Calculated properties

With r²SCAN shifted to the HSE06 gap, we obtain for Hf1 La2 O5 [#62] a n(0) of 1.99, a high-frequency dielectric constant of 3.96, a RI at 589 nm of 2.02, a birefringence Δn at long wavelengths of 0.016, an optical anisotropy Δn (589 nm) of 0.016 and an Abbe number of 41.
Calculations on LaAgAl2 [R-3m] with DFT (r2SCAN) yield a CIELAB lightness of 82, an a* of 2, a CIELAB b* of 1 and a CIELAB chroma C* of 2.
Calculations on Al3 Ir4 Ti1 [#139] with DFT (r2SCAN) yield an absorptive part of the interband relative permittivity at 0.5 eV of 23, an absorptive part of the interband relative permittivity at 0.75 eV of 7.4, an absorptive part of the interband relative permittivity at 1 eV of 9.4, an absorptive part of the interband relative permittivity at 1.25 eV of 13, an absorptive part of the interband relative permittivity at 1.5 eV of 13 and an absorptive part of the interband relative permittivity at 2 eV of 15.
When PtSb (P63/mmc) is measured, the formation enthalpy is -105 kJ/mol (298.15 K, direct synthesis calorimetry). With DFT (r2SCAN), we obtain for PtSb [P21/m] a formation energy per atom of -0.36 eV/atom.